Computed values

monoclinic Be₃Cd₂Zn₂Se₇ (space group Cm, No. 8), arsenic replacing selenium (site 2 of 7), 1/21 substitution; DFT (PBEsol); substitution energy: 2.15 eV
tetragonal Y₄LuP₅ (space group I4/m, No. 87); MACE-MPA-0 (machine-learned potential); volume: 22.4 Å³/atom
orthorhombic Ba₂Pt₃CuGe₄ (space group C222, No. 21), aluminum replacing platinum (4-fold site), 1/9 substitution; DFT (r2SCAN); substitution energy: 0.65 eV
trigonal YScAu₂Ga₂(112̄0) (space group P3̄m1, No. 164), 4.4 Å thick; hybrid DFT (HSE06); work function: 3.98 eV
MgCd2HgTe4 (space group R3m), (11-20) surface, 11.5 Å film; DFT (PBEsol); surface energy: 0.27 J/m2
trigonal HgZn₂Se₂Te (space group P3m1, No. 156); BLYP+D3 (remark: doubtful: the gap is so narrow that the bands may be crossed or inverted); calculated smallest direct gap: 0.130 eV
tetragonal Zr₃NbCu₂ (space group P4/mmm, No. 123), neutral copper monovacancy, 24 atoms per supercell, pure elements as reference; DFT (r2SCAN); formation energy: 1.28 eV
FeCo5 (space group P-3m1), (10-10) surface, 6.8 Å film; DFT (PBEsol); mean distance to the nearest neighbour: 2.395 Å; distance between the film's outermost nuclei: 4.963 Å; shortest distance between two atoms: 2.393 Å
tetragonal LaPt₂Zn₄ (space group P4₂/mnm, No. 136), neutral zinc monovacancy, 28 atoms per supercell, pure elements as reference; PET-OMat-S (machine-learned potential); formation energy: 1.13 eV
KZn4P3 (space group R-3m), (11-20) surface, 10.0 Å film; DFT-LDA; ionization potential: 4.33 eV
hexagonal Pd₃Cu(0001) (space group P6₃/mmc, No. 194), 6.7 Å thick; DFT (PBEsol) (remark: doubtful); density of states within about 0.2 eV of the Fermi level: 1.417 states/eV per atom
L12 MnPt₃ (space group Pm3̄m, No. 221), palladium replacing platinum, 1/24 substitution; DFT (PBEsol); substitution energy: 0.16 eV
monoclinic MgCdZnTe₃(0 1 0) (space group Cm, No. 8), 8.9 Å thick; hybrid DFT (HSE06); mean distance to the nearest neighbour: 2.677 Å; distance between the film's outermost nuclei: 7.256 Å; shortest distance between two atoms: 2.597 Å
TaWMo₂, (010)-cut slab, slab thickness of about 9 Å, indexed in the ordered cell, Mo atoms nearest the surface replaced with Nb; hybrid DFT (HSE06); work function: 4.78 eV
rhombohedral La₂Al₂Se(101̄1) (space group R3̄m, No. 166), 14.9 Å thick; DFT (PBEsol); work function: 2.78 eV
BaSe3 (space group Cmcm), (001) surface, 11.7 Å film; DFT-LDA; calculated band gap: 0.57 eV [experimental value: bulk BaSe3 (P-421m): band gap = 1.6 eV (powder, optical absorption edge)]
trigonal RuTlTeO₆ (space group P312, No. 149), neutral interstitial helium atom, 27 atoms per supercell, pure elements as reference; BEEF-vdW (remark: doubtful: it includes the strain energy of another functional's geometry); formation energy: 0.96 eV
monoclinic ordered In₀.₄Al₀.₆P₀.₆As₀.₄(0 1 0) (space group Cm, No. 8), 8.1 Å thick; hybrid DFT (HSE06); mean distance to the nearest neighbour: 2.403 Å; distance between the film's outermost nuclei: 6.871 Å; shortest distance between two atoms: 2.322 Å
tetragonal Fe₃Pt (space group I4/mmm, No. 139); HISS; calculated band gap: 0.00 eV
orthorhombic Fe₅CoPdPt₃ (space group Pmm2, No. 25); DFT (r2SCAN); mean distance from Pd to its 12 nearest neighbours: 2.695 Å
orthorhombic GaAl₂P₃ (space group Cmc2₁, No. 36); DFT (PBEsol); calculated band gap: 1.64 eV
cubic RhZnSn (space group F4̄3m, No. 216), nickel replacing zinc, 1/8 substitution; MACE-MPA-0 (machine-learned potential); substitution energy: 0.70 eV
monoclinic ordered Hg₀.₂₅Zn₀.₇₅Se₀.₁₂₅S₀.₈₇₅ (space group Pm, No. 6), widely separated impurity pair; hybrid DFT (HSE06); calculated widest gap near the Fermi level: 2.146 eV; calculated gap between filled and empty levels: 2.146 eV; interaction energy of the pair (negative for attraction): -0.013 eV
tetragonal ZrMoN(1 0 0) (space group P4/nmm, No. 129), 6.4 Å thick; DFT (r2SCAN); density of states within about 0.2 eV of the Fermi level: 0.818 states/eV per atom
trigonal Ru₂Rh (space group P3̄m1, No. 164), neutral ruthenium monovacancy (next to 12 Ru), rhodium-rich, 54 atoms/cell; SevenNet-0 (machine-learned potential); formation energy: 1.58 eV
tetragonal Ru₂Al₃ (space group I4/mmm, No. 139), manganese replacing aluminum (next to 6 Al and 8 Ru), 1/15 substitution; DFT (r2SCAN); substitution energy: 1.01 eV
orthorhombic SrPdNiGa₅(0 1 0) (space group Imm2, No. 44), 14.2 Å thick; PET-OMat-S (machine-learned potential); surface energy: 0.83 J/m2
trigonal CsMnBiCl₆(112̄0) (space group P312, No. 149), 10.2 Å thick; DFT (PBEsol); electron affinity: 3.68 eV
HfMo₂O₈, neutral molybdenum monovacancy in a sheet, 33 atoms/cell; hybrid DFT (HSE06) (remark: doubtful); ionization potential: 8.98 eV
In5Al2N2P5 (space group Imm2), neutral Al vacancy (next to 4 P), 28-atom cell; hybrid DFT (HSE06); calculated widest gap near the Fermi level: 0.204 eV; calculated gap between filled and empty levels: 0.000 eV
monoclinic N₂SI₂ (space group P2₁/c, No. 14), isolated sheet, 1-layer; r2SCAN+D3(BJ); electron effective mass: 1.31 m_e
Ga5Al3As8 (space group R3m), Pb substituting for Al (site 2 of 3), 1 in 9; DFT (r2SCAN); lattice constant a: 4.036 Å; lattice constant c: 79.08 Å; mean distance from the doped site to its 4 nearest neighbours: 2.751 Å; change in volume per atom: 1.910 %